compound & space group & system & experiment & method & remark & result \\
\hline
GeHfO$_{8}$Si$_{2}$ & Immm & - & - & PBEsol & - & hole conductivity effective mass (directional harmonic mean) 1.481 mₑ \\
GeMgN$_{2}$ & P3m1 & - & - & PBEsol & without LO-TO splitting & highest Γ-point phonon frequency 819 cm^-1 \\
Ti3Co2Ni2Si5 & Pmm2 & +3% biaxial strain in the (001) plane & - & WC & - & mean density of states in a window of roughly ±0.4 eV centred on E$_{F}$ 0.464 states/eV per atom \\
wurtzite OZn & - & ε_[0001] = +3%, uniaxial & unstrained OZn (P63mc): band gap 3.2 eV (bulk) & LDA & - & computed direct gap E$_{g}$,dir 0.934 eV \\
Se$_{5}$TaV & I4mm & lattice parameters set to TaNbSe$_{5}$ values & - & LDA & - & magnetization M 0.00 Bohr magnetons per atom \\
Ir2RhAl3 & P4/mmm & - & - & r²SCAN & - & ΔH$_{f}$ -1.10 eV per atom \\
GaInO$_{3}$ & R3 & ordering with R3 symmetry, 88% of pairs unlike & - & SevenNet-l3i5+D3(BJ) (machine-learned potential) & - & energy relative to the R$\bar{3}$ ordering 18.64 meV/atom \\
FePd & Pm$\bar{3}$m & - & FePd (disordered fcc, Fm-3m): saturation moment per atom 1.5 μB (298 K, atomically disordered) & WC & not the ground state & magnetization M 1.71 Bohr magnetons per atom \\
AsClFeZn & Cm & biaxial ε$_{∥}$ = +2.4%, (001) plane & - & PBE & doubtful & mean density of states in a window of roughly ±0.4 eV centred on E$_{F}$ 0.729 states/eV per atom \\
TbTe & P-6m2 & - & - & PBE & - & magnetization M 3.13 Bohr magnetons per atom \\
AlGaInN$_{3}$ & P3m1 & - & - & PET-MAD-S 1.6 (machine-learned potential) & - & arithmetic mean of the Voigt and Reuss shear moduli 130.1 GPa; polycrystalline Young's modulus (Hill) 330.2 GPa; elastic stiffness coefficient c$_{11}$ 452.0 GPa; elastic stiffness coefficient c$_{12}$ 163.0 GPa; elastic stiffness coefficient c$_{13}$ 97.59 GPa; elastic stiffness coefficient c$_{33}$ 521.4 GPa \\
Rb$_{4}$Se$_{4}$Zr & P$\bar{4}$3m & (110) in-plane biaxial strain of +2%, no out-of-plane cell relaxation & - & PET-OMat-S (machine-learned potential) & - & E(ε) − E(0) 2.663 meV/atom; half-trace of the in-plane stress tensor (compression negative) 0.504 GPa \\
O$_{4}$TiV & P$\bar{4}$2$_{1}$m & ε_[001] = -3%, uniaxial & - & r²SCAN & - & computed energy band gap 0.00 eV \\
ZnMn2Te4 & Fd-3m & - & - & rev-vdW-DF2 & - & mean density of states in a window of roughly ±0.4 eV centred on E$_{F}$ 0.540 states/eV per atom; spin polarisation in the vicinity of the Fermi level 27.64 %; maximum site-projected spin moment 3.715 μB \\
Fe$_{3}$GeZr$_{2}$ & P6$_{3}$/mmc & biaxial ε$_{∥}$ = -3.6%, (0001) plane & - & r²SCAN & - & mean atomic volume 14.3 Å^3/atom \\
AlCu & R$\bar{3}$m & - & AlCu (C2/m): volume 14.03 Å³/atom (diffraction) & LAK & - & mean atomic volume 13.7 Å^3/atom \\